Calculated properties

compound	space group	case	functional	remark	result	measured
monoclinic Li6Mg3CrGe2O12	Pm, monoclinic	-	r²SCAN+U, with HSE06's ε∞	-	ω_max(Γ) with LO–TO splitting 837 cm-1	-
TaO(AsO4)	P4/n	-	DFT-r2SCAN	-	elastic shear modulus 66 GPa; Young's modulus (Y) 154 GPa	-
hexagonal MoP	P-6m2, hexagonal	-	r²SCAN+D4	-	elastic shear modulus 150 GPa; Young's modulus (Y) 371 GPa	-
MnSiN2	I-42d	temperature: 300	Boltzmann equation in the hybrid HSE06	without scattering by spins	average κL at room temperature (HSE06, BTE) 59.00 W/m-K; phonon thermal conductivity κph in the direction where it is lowest, from the Boltzmann equation with HSE06 at room temperature 58.54 W/m-K; ratio of largest to smallest principal lattice thermal conductivity at room temperature from the phonon Boltzmann equation at the HSE06 level 1.01	-
hexagonal Li4Cu3	P6/mmm, hexagonal	-	DFT-r2SCAN	-	E_f -0.01 eV per atom	-
orthorhombic Nb2Zn3Ga3	Fmmm, orthorhombic	spin-orbit: if heavy	DFT-r2SCAN	-	r2SCAN square-wire resistivity ρ (w = 8 nm, T = 300 K, any SOC correction included) 28.5 μΩ cm	-
CdAl2S4	Cmcm	-	r²SCAN, Reuss's bound at 300 K	-	r2SCAN-calculated K_Reuss at room temperature 27.6 GPa	CdAl2S4 (I-4): bulk modulus 44.6 GPa (powder, high-pressure X-ray diffraction)
tetragonal HfS	I4_1md, tetragonal	-	derived from Boltzmann transport at a constant relaxation time (r²SCAN's bands fitted to HSE06's, with spin-orbit coupling), and from Boltzmann transport with scattering in proportion to the density of states (r²SCAN's bands fitted to HSE06's, with spin-orbit coupling)	-	two-model consensus thermoelectric power at room temperature with no doping 124 uV/K	-
cubic Li2AgBi	F-43m, cubic	-	DFT-r2SCAN	-	magnetization M 0.00 μB/atom	-
Al2Ge2O7	C2/c	-	DFT-r2SCAN	-	E_f -2.48 eV per atom	-
tetragonal BaPrCuFeO5	P4mm, tetragonal	-	r²SCAN+U	4f levels left out	calculated band gap 0.44 eV	-
ScIn5O8	R-3m	-	r²SCAN+rVV10	-	calculated band gap 0.78 eV	-
tetragonal TmScRh2Te2	I-42d, tetragonal	-	r²SCAN+rVV10	-	elastic shear modulus 53 GPa; Young's modulus (Y) 139 GPa	-
BaTaNbSe4	Pbcm	-	r²SCAN for the defects, against the other code's G0W0 band edges	-	p-type pinning level above the G0W0 valence band edge -1.45 eV; n-type Fermi-level limit below the G₀W₀ conduction band edge 0.91 eV	-
TiTaO4	Cmmm	-	DFT-r2SCAN	-	elastic shear modulus 104 GPa; Young's modulus (Y) 270 GPa	-
cubic Ta2WRe	Fm-3m, cubic	wavelength: 633, thickness: 10	DFT-r2SCAN	-	CIE b* 2; chroma √(a*² + b*²) 3; planar-surface αs 39 %; visible light transmittance of a film 10 nm thick 25 %; hyperbolic bandwidth 0.00 eV; 633 nm reflectivity contrast between light polarizations 0 points	-
trigonal YTiTaO6	P312, trigonal	-	r²SCANh	-	V/N 12.4 Å³ per atom	-
orthorhombic Zr2RhIrGeTe	Pmm2, orthorhombic	-	r²SCAN with the gap of HSE06, with independent particles	-	imaginary refractive index k of the film at 365 nm 2.82; thin-film refractive index (n) at λ = 365 nm 4.39	-
tetragonal AgZn2InS4	I-42m, tetragonal	-	ensemble Monte Carlo (on r²SCAN's valleys corrected by HSE06)	-	percentage fall in electron velocity from its maximum on doubling the field 34 %; maximum electron drift velocity 1.89 10⁷ cm/s; field required for 90% of maximum electron velocity 44 kV/cm; MC-simulated electron mobility μn along the applied field 610 cm²/Vs; electric field at peak electron drift velocity 58 kV/cm; ensemble-averaged electron energy at a field strength of 100 kV/cm 0.832 eV	-
FeMoO3	R-3	-	r²SCAN+U	-	E_compound − E_competing phases 15 meV/atom	-
BaAl4GeTe8	C2	-	DFT-r2SCAN	-	incompressibility 17 GPa	-
rhombohedral Al2B3	R-3m, rhombohedral	spin-orbit: if heavy	isotropic Eliashberg theory in r²SCAN	-	isotropic Eliashberg Tc (r2SCAN, SOC-corrected where applicable) 4.3 K	-
monoclinic Zn2AlTaN4	Pm, monoclinic	-	DFT-r2SCAN	-	lattice thermal conductivity along the most conductive direction at room temperature (BTE, r2SCAN) 13.82 W/m-K	-
CaNi8F24	Pm-3	-	DFT-r2SCAN	-	magnetization M 0.30 μB/atom	-